DFT results

At the DFT-PBEsol level, Cu2O (space group Pn-3m) (-1.2% biaxial strain in the (001) plane) shows a V/N of 12.7 A^3/atom. Experimentally, unstrained Cu2O (Pn-3m) has a volume of 12.96 Å³/atom (diffraction). At the DFT-PBE level, antiperovskite Mn3PdN (space group Pm-3m) (no spin) shows a V/N of 10.8 A^3/atom. Measurements on Mn3PdN (Pm-3m) find a volume of 12.60 Å³/atom (diffraction).